Calculated properties

formula, symmetry, system, theory, remark, result, observed
Sr3Sc4Zn10, P-6m2, -, DFT-PBEsol, -, bulk elastic modulus 43 GPa, -
Cd4ZnBe3S8, Pc, -, r2SCAN+rVV10, -, E_hull (compound itself excluded from the hull) 26 meV per atom, -
Cs3SbS4, Pnma, -, r2SCAN+rVV10, -, net spin moment 0.00 μB/atom, -
InGa2O3N, R3m, -, "an optimally tuned hybrid (PBE-based, with a spin-orbit correction)", -, calculated Eg^dir − Eg (optimally tuned hybrid) 0.00 eV, -
Lu3YO6, Ia-3, -, "r2SCAN+U, at the ground state's structure", -, predicted Ce³⁺ 5d level position below the host CBM 0.64 eV, -
AlGeTe, R-3m, -, vdW-DF3-opt2, -, V/N 28.2 Å³ per atom, -
GeSeS, C2/c, -, r2SCAN+D4, -, formation energy from the elements -0.35 eV/atom, -
Sc3RhS6, F222, -, r2SCAN+rVV10, -, bulk elastic modulus 66 GPa, -
BaSb2O6, P-31m, -, DFT-HSE06, -, calculated min. direct gap 4.94 eV; calculated fundamental gap including spin–orbit effects 4.83 eV, -
Cu2CdSnTe3Se, Cm, (010) surface, RPBE, relaxed again to a volume 9% larger than its try's, hydrogen adsorption energy calculated with the RPBE functional 0.48 eV, -
CaRh2Ga2, Fddd, -, DFT-r2SCAN, -, formation energy from the elements -0.76 eV/atom, -
LiSr3AlSb2Se2, P21/c, -, r2SCAN+rVV10, -, V/N 28.9 Å³ per atom, -
Li2Mg2GeTe, R-3m, -, DFT-HSE06, -, calculated min. direct gap 1.77 eV; calculated fundamental gap including spin–orbit effects 0.98 eV, -
La4Ru, I41/amd, (101) slab, DFT-r2SCAN, -, WF 2.69 eV, -
CaLa3Hf2Ru2O12, P1, (-112) slab, DFT-r2SCAN, -, γ_surf 1.37 J m⁻², -
CaTe, P63/mmc, -, DFT-HSE06, -, calculated Eg 2.80 eV, CaTe (Fm-3m): optical gap = 4.1 eV
Be2Si2SbAs3, Pc, interstitial H, "the study of a defect (r2SCAN, against HSE06's band edges)", -, "defect formation energy E_f (EF at midgap, most favorable chemical potentials) 1.66 eV", -
Ca2Ir2In, Immm, -, DFT-r2SCAN, -, V/N 22.0 Å³ per atom, -
MnSn3O8, P21/c, -, r2SCAN+rVV10, -, calculated Eg 1.51 eV, -
Sr2CaF6, P3112, -, DFT-HSE06, -, calculated Eg 9.16 eV, -
SiO2, R-3c, Cu interstitial defect, "r2SCAN, against HSE06's band edges", -, "defect donor level below the conduction band edge 1.41 eV; acceptor ionization energy 6.17 eV; min(ET − EV, EC − ET) for the deepest defect level 1.41 eV", -
ThCo3, Cmcm, -, DFT-r2SCAN, -, modulus of rigidity 35 GPa; Young's modulus 96 GPa, -
Zn3Al4O9, C2/m, -, DFT-HSE06, -, net spin moment 0.00 μB/atom, -
orthorhombic YNiO3, -, -, DFT-r2SCAN, -, modulus of rigidity 89 GPa; Young's modulus 233 GPa, -
TiMoC2, P63/mmc, -, DFT-r2SCAN, -, formation energy from the elements -0.62 eV/atom, -
Ca6In2NF, Fm-3m, -, DFT-r2SCAN, -, elongation of the equilibrium crystal habit 1; flatness of the Wulff construction 1; Wulff area fraction of the main facet family 52 %; weighted surface energy γ̄ (Wulff shape) 0.72 J m⁻²; formation energy E_f of 5 nm NPs -1.084 eV/atom; sphericity of the Wulff shape 0.96, -
RbLa7Cu16O32, P2, -, r2SCAN+U, the magnetic order is undecided, largest atomic magnetic moment 0.62 μ_B; spontaneous magnetization 0.10 T; energy of the lowest non-ferromagnetic order relative to the ferromagnetic state 1 meV per magnetic atom, -
Sc3Nb3Os8Sn2, Pm-3m, -, r2SCAN+rVV10, -, net spin moment 0.00 μB/atom, -
CaFe2O4-type CaGa2O4, -, Ag interstitial defect, "r2SCAN, against HSE06's band edges", -, "defect donor level below the conduction band edge 0.50 eV; acceptor ionization energy 4.58 eV; min(ET − EV, EC − ET) for the deepest defect level 1.48 eV", -
Pd2GaSn3, R3m, -, DFT-r2SCAN, -, V/N 21.3 Å³ per atom, -
KLiTa2W16Se6S30, P-3m1, -, r2SCAN+rVV10, -, bulk elastic modulus 42 GPa, -
Pd16B3, C2/c, -, DFT-r2SCAN, −0.68 eV and −0.93 eV on other faces, r2SCAN-calculated ΔΔE_ads(H − O) -0.90 eV, -